crystal; symmetry; case; method; remark; result; experiment
Hf1 Nb3 O8; C222; -; BLYP; doubtful: it includes the strain energy of another functional's geometry; formation energy -2.8 eV per atom; -
CaCuO2; P4/mmm; -4.5% biaxial strain in the (100) plane; MS2; -; "density of states within about 0.2 eV of the Fermi level 0.170 states/eV per atom; mean Fermi velocity 6.861 10⁵ m/s"; -
Na2La2Sn3O10; I4/mmm; -; B3LYP; -; calculated smallest direct gap 3.788 eV; -
C2 Si1 Ti1; P6_3mc; +1.5% [0001] uniaxial strain; GGA-PBE; -; "lattice constant a 3.182 Å; lattice constant c 10.88 Å; density 3.480 g/cm³; mean distance to the nearest neighbour 1.949 Å; shortest distance from Ti to its first shell of neighbours 2.010 Å; longest distance from Ti to its first shell of neighbours 2.110 Å"; -
Mo2SSe3; -; sheet, +1.6% uniaxial strain along a shortest lattice vector; r²SCAN; doubtful; electron affinity 3.8 eV; -
rock-salt TiN; Fm-3m; +1.5% uniaxial strain along [001]; GGA-PBE; -; volume 10 Å³ per atom; unstrained TiN (Fm-3m): volume 9.49 Å³/atom (diffraction)
Nb1 Te4 W1; P-6m2; -0.5% [1-100] uniaxial strain; rev-vdW-DF2; -; "density of states within about 0.2 eV of the Fermi level 0.596 states/eV per atom; energy relative to the unstrained cell 0.254 meV/atom; uniaxial stress, positive in tension -0.498 GPa"; -
Cr1 Mn1 O3; R3; -; GGA-PBE; -; formation energy -1.8 eV per atom; -
Hg3 Mg2 S8 Zn3; P3m1; -; GGA-PBE; -; "lattice constant a 4.033 Å; lattice constant c 26.55 Å; density 4.898 g/cm³; mean distance to the nearest neighbour 2.440 Å; shortest distance from Zn to its first shell of neighbours 2.350 Å; longest distance from Zn to its first shell of neighbours 2.438 Å"; -
Ge1 Ir2 Pt2 Si3; Pm; +2% (001) biaxial strain; r²SCAN; -; "lattice constant a 5.605 Å; lattice constant b 3.646 Å; lattice constant c 6.010 Å; density 12.60 g/cm³; mean distance to the nearest neighbour 2.415 Å; shortest distance from Ir to its first shell of neighbours 2.393 Å"; -
Se5 Ta1 V1; I4mm; -; PET-OMAD-S (machine-learned potential); -; lowest optical phonon at the zone centre (negative if imaginary) -25.68 cm⁻¹; -
GeTi3O8; R3m; +2.4% biaxial strain in the (0001) plane; GFN1-xTB (tight binding); doubtful; mean electron effective mass 2.25 electron masses; -